BiNa3O4 (Cmmm, orthorhombic) was studied in GGA-PBEsol, where its distance from Na to its farthest first-shell neighbor equals 2.669 angstrom.
In2YN3 (P-3m1, trigonal) was studied in PET-OMAD-S (machine-learned potential) (remark: without LO-TO splitting), where its highest phonon wavenumber at q = 0 (without LO–TO splitting) equals 554 cm-1.
Within revPBE+D3(BJ), Sn2CuAu (P-3m1, trigonal) is found to have a formation energy from the elements of -0.07 eV/atom.
Within CHGNet 0.3.0 (machine-learned potential), half-Heusler FeTaSb (uniaxial [110] strain of -1.5%) is found to have a volume per atom of 17.9 A^3/atom.
BaK3Se2Cl (P4/mmm, tetragonal) was studied in PET-OMat-S (machine-learned potential), where its incompressibility equals 18 GPa.
FeAl3La4O12 (Im-3m, cubic) was studied in HSEsol, where its magnetic moment equals 0.05 μB per atom.
ordered VS1.5Se0.5 (P3m1, trigonal) was studied in LDA, where its magnetic moment equals 0.16 μB per atom.
Within PET-MAD-S 1.6+D3(BJ) (machine-learned potential), GeSi2N4 (Imma, orthorhombic) is found to have a formation energy from the elements of -0.82 eV/atom.
ordered Sc0.5Al0.5N (C2/m, monoclinic) was studied in RPBE, where its calculated bandgap equals 0.82 eV.
Measurements on CsPbBr1.5I1.5 (alloy, Pnma) find a band gap of 2.17 eV (film, 295 K, optical absorption). Within GGA-PBE, ordered CsPbBr1.5I1.5 (Pmmm, orthorhombic) (at 2 GPa) is found to have a calculated bandgap of 0.83 eV.
Al2CuTi (Cmmm, orthorhombic) (in the unit cell of TiTaAl2) was studied in GGA-PBE, where its magnetic moment equals 0.00 μB per atom.
Li4NCl (R-3m, rhombohedral) (biaxial ε_∥ = -2%, (0001) plane) was studied in GGA-PBEsol, where its lowest optical phonon frequency at Γ (imaginary shown as negative) equals 142.6 cm-1 and its ⟨ε_∞⟩ equals 4.138.
WMoO6 (Fm-3m) was studied in GGA-PBE (remark: doubtful: the cell isn't fully relaxed), where its volume per atom equals 14.0 A^3/atom.
Within r²SCAN, NbTaScYO8 (P2, monoclinic) (uniaxial [001] strain of -1.2%) is found to have a hole conductivity effective mass (directional harmonic mean) of 1.949 mₑ, an E(ε) − E(0) of 1.322 meV/atom and a uniaxial stress (tension positive) of -2.659 GPa.
NiRu2Ge2Si (P3m1, trigonal) (at 9 GPa) was studied in PET-OMAD-S (machine-learned potential), where its volume per atom equals 12.3 A^3/atom.
ZrCe (R-3m, rhombohedral) (biaxial ε_∥ = +1%, (0001) plane) was studied in GGA-PBE, where its volume per atom equals 25.8 A^3/atom.
Sn2ZrPd2Ca (R3m, rhombohedral) was studied in RPBE, where its near-Fermi-level density of states (DOS, window half-width ≈ 0.2 eV) equals 0.730 states/eV per atom.
Within BLYP, Al5Rh4Co (P4/m, tetragonal) is found to have a near-Fermi-level density of states (DOS, window half-width ≈ 0.2 eV) of 0.305 states/eV per atom.
ordered Ta0.5Nb0.5VO5 (Amm2, orthorhombic) ((001) biaxial strain, ε_∥ = +3%, ε_⊥ = 0) was studied in GGA-PBE, where its E(ε) − E(0) equals 15.10 meV/atom and its average of the two in-plane principal stresses (tension taken as positive) equals 5.249 GPa.
SrRuO3 (SRO) (C2/m, monoclinic) ((100) biaxial strain, ε_∥ = +2%, ε_⊥ = 0) was studied in GGA-PBE, where its near-Fermi-level density of states (DOS, window half-width ≈ 0.4 eV) equals 0.622 states/eV per atom, its E(ε) − E(0) equals 6.820 meV/atom and its average of the two in-plane principal stresses (tension taken as positive) equals 4.258 GPa.
Cu3GeO4 (Cm, monoclinic) (at 12 GPa) was studied in rev-vdW-DF2, where its near-Fermi-level density of states (DOS, window half-width ≈ 0.2 eV) equals 0.798 states/eV per atom.
Within GGA-PBEsol, Ta2SbVO10 (Pm, monoclinic) is found to have an effective mass of electrons of 0.83 mₑ.
Within GGA-PBE, ordered SnS1.75Se0.25 (R3m, rhombohedral) is found to have a volume per atom of 24.9 A^3/atom.
AlB5N6 (P-62m, hexagonal) was studied in GFN1-xTB (tight binding) (remark: doubtful), where its hole conductivity effective mass (directional harmonic mean) equals 1.472 mₑ.
ZrCs4GeCl12 (R-3m, rhombohedral) was studied in HSE, where its calculated lowest direct band-gap energy E_dir equals 3.967 eV.
AlNiCo2 (C2/m, monoclinic) was studied in GGA-PBEsol, where its magnetic moment equals 0.66 μB per atom.
Within PET-OMAD-S (machine-learned potential), ordered Ba0.5Sr0.5HfO3 (Fm-3m, cubic) (biaxial ε_∥ = -1.5%, (001) plane) is found to have an E(ε) − E(0) of 7.922 meV/atom and an average of the two in-plane principal stresses (tension taken as positive) of -6.231 GPa.
NbYCS (R3m, rhombohedral) was studied in PET-OMat-S (machine-learned potential) (remark: without LO-TO splitting), where its highest phonon wavenumber at q = 0 (without LO–TO splitting) equals 489 cm-1.
Within PET-MAD-S 1.6+D3(BJ) (machine-learned potential), ordered Sc0.5In0.5N (Cm, monoclinic) is found to have a Voigt–Reuss–Hill shear modulus of 125.0 GPa and a modulus of elasticity (Hill average) of 310.4 GPa.
Hf2NbTiO8 (I-42m) was studied in GGA-PBEsol, where its volume per atom equals 10.6 A^3/atom.
HfGeSi (F222, orthorhombic) was studied in GGA-PBEsol, where its volume per atom equals 16.5 A^3/atom.
Experiment gives unstrained Mn2Sr2O5 (Pbam) an ordered moment of 3.44 μB (for Mn, 20 K, neutron powder diffraction). Mn2Sr2O5 (Pbam, orthorhombic) (biaxial ε_∥ = +1.5%, (010) plane) was studied in r²SCAN (remark: not the ground state), where its maximum atom-resolved spin moment equals 3.649 μ_B, its E(ε) − E(0) equals 3.694 meV/atom and its average of the two in-plane principal stresses (tension taken as positive) equals 3.247 GPa.